compound	symmetry	system	method	remark	result	observed
GaIn3O6	Pm	+3% uniaxial strain along [100]	HSE06@PBE	-	calculated energy gap 2.3 eV	-
NbW2Mo	P4mm	-	PET-OMat-S (machine-learned potential)	-	average volume per atom 17 A^3/atom	-
CrTi4NbN6	P-3m1	-	LAK	-	N(E) within ~0.4 eV of EF 0.375 states/eV per atom; spin polarization near EF -1.90 %; maximum site-projected spin moment 2.541 μ_B	-
Na2CaOF2	P4/mmm	[001] axis strained uniaxially by -0.5%	PBE	-	mean ε_trans 0.136 %	-
LiLa2FeO6	R-3	(0001) in-plane biaxial strain of -1.2%	r²SCAN	doubtful	hole eff. mass (directional harmonic avg.) 1.390 m_0	-
SnO2	I-4	-	PBE	-	average volume per atom 24 A^3/atom	SnO2 (P42/mnm): volume = 11.91 Å³/atom (diffraction)
beta-TaNO	P21/c	[001] axis strained uniaxially by -2.4%	PBE	-	distance from nitrogen to the furthest atom in its first coordination sphere 2.157 Å; mean ε_trans 0.570 %	-
InPO3	R3m	-	rev-vdW-DF2	-	ρ 5.399 g/cm³; mean distance to the closest neighbouring atom 1.685 Å; a-axis lattice constant 5.511 Å; lattice constant c 6.799 Å; average nearest-neighbor distance at the 3-coordinate In site 2.255 Å	-
CuIn3	P63/mmc	-	PBEsol	-	average volume per atom 22 A^3/atom	-
CoCuInSb	Pmn21	(001) in-plane biaxial strain of -1.2%	PBE	-	N(E) within ~0.2 eV of EF 0.630 states/eV per atom; total energy per atom referenced to zero strain 2.588 meV atom⁻¹; mean in-plane normal stress in the tension-positive convention -1.979 GPa	-
SrTaNb2O6	Amm2	-	PBE	-	N(E) within ~0.2 eV of EF 0.338 states/eV per atom	-
ordered In0.5Al0.5As0.5Sb0.5	Ima2	atomic ordering with Cm symmetry	r2SCAN0	-	calculated energy gap 1.6 eV	-
antimony selenoiodide (SbSeI)	Pnma	(100) in-plane biaxial strain of -1.2%	PBE+D3(BJ)	-	total energy per atom referenced to zero strain 1.555 meV atom⁻¹; mean in-plane normal stress in the tension-positive convention -0.671 GPa	-
ordered Hf0.25Ti0.25Zr0.5O2	I-42m	-	HSE06	-	calculated energy gap 5.0 eV	-
B1 lutetium monosulfide	-	-	PBE+D3(BJ)	-	average volume per atom 19 A^3/atom	volume = 19.12 Å³/atom (diffraction)
Pt3CoAl4	R3	-	PET-OMat-S (machine-learned potential)	-	formation enthalpy -0.9 eV per atom	-